Computed values

formula; space group; system; theory; remark; result; lab value
intermetallic TaW3; Cmmm; -; SevenNet-0 (machine-learned potential); -; cell volume per atom 17 A^3/atom; -
rocksalt lanthanum monosulfide; -; -; PET-OMAD-S (machine-learned potential); -; "G_H 29.35 GPa; modulus of elasticity (Hill average) 80.32 GPa; single-crystal elastic constant C11 200.1 GPa; single-crystal elastic constant C12 52.28 GPa; single-crystal elastic constant C44 14.02 GPa; ν_H 0.368"; -
CaMgGe; F-43m; -2% biaxial strain in the (111) plane; SevenNet-0 (machine-learned potential); -; cell volume per atom 26 A^3/atom; -
In2AlPAs2; Imm2; +1.5% shear, axes [010] and [001]; HSE06@PBE; -; calculated E_g^dir 1.251 eV; -
Sr2CdWO6 (strontium cadmium tungsten oxide); Imm2; -; PBEsol; -; cell volume per atom 14 A^3/atom; -
BaSrHfTiO6; F-43m; -; WC; -; cell volume per atom 13 A^3/atom; -
Pt2PdNiSi4; Pm; -1% biaxial strain in the (100) plane; PBEsol; -; cell volume per atom 14 A^3/atom; -
Ge3C; P3m1; -; PBEsol; -; cell volume per atom 17 A^3/atom; -
TlNbS3 (thallium niobium sulfide); Pnma; -; LAK; -; m_h* (harmonic average over directions) 1.225 m_e; -
Ge9Si; I-4m2; -1.2% biaxial strain in the (001) plane; r²SCAN; -; calculated band gap E_g 0.5 eV; -
HfWO4 (hafnium tungsten oxide); P4/mmm; -; PBE; -; density of states N(E) averaged over approximately E_F ± 0.2 eV 0.780 states/eV per atom; -
GeSn5; P3m1; uniaxial strain ∥ [0001]: -1.5%; PBEsol; -; "density of states N(E) averaged over approximately E_F ± 0.2 eV 0.093 states/eV per atom; total energy per atom referenced to zero strain 1.818 meV per atom; uniaxial stress (tension positive) -1.117 GPa"; -
rocksalt silicon carbide; Fm-3m; -; PBE+D3; -; density of states N(E) averaged over approximately E_F ± 0.2 eV 0.140 states/eV per atom; -
ordered InSe0.5S0.5; P6_3mc; at 2 GPa; SCAN; -; calculated band gap E_g 1.0 eV; -
LiBaAs; P-6m2; -; HSE06; -; calculated E_g^dir 1.226 eV; -
Sr2RuNbO6 (strontium ruthenium niobium oxide); I4/m; -; HSE06; -; calculated band gap E_g 0.0 eV; -
TiNb2Si6; C222; -; LDA; -; density of states N(E) averaged over approximately E_F ± 0.2 eV 0.248 states/eV per atom; -
B2 PdAl; -; (110)-plane biaxial strain: +1%; PBE; without LO-TO splitting; highest phonon wavenumber at q = 0 (without LO–TO splitting) 229 cm⁻¹; -
ordered Si0.5Ge0.5; P6_3/mmc; -; r²SCAN; -; cell volume per atom 18 A^3/atom; -
Si2GeSn; R3m; -; PBE; -; "unit-cell edge length a 4.114 angstrom; unit-cell parameter c 20.34 angstrom; D_calc 4.135 g cm⁻³; mean nearest-neighbor separation 2.475 angstrom; shortest Ge nearest-neighbour distance 2.416 angstrom; longest Ge–X distance (X = first-shell neighbor) 2.593 angstrom"; -
MgZn2O3 (magnesium zinc oxide); P3m1; at 8 GPa; PET-MAD-S 1.6 (machine-learned potential); -; cell volume per atom 11 A^3/atom; -
TiNiSi4; Amm2; -; r²SCAN; -; cell volume per atom 13 A^3/atom; -
bismuth; -; 2D sheet; LDA; without LO-TO splitting; highest phonon wavenumber at q = 0 (without LO–TO splitting) 150 cm⁻¹; -
CdI2-type ferrous chloride; -; starting from the octahedral 1T polytype; rev-vdW-DF2; -; cell volume per atom 20 A^3/atom; FeCl2 (R-3m): volume 21.91 Å³/atom (diffraction)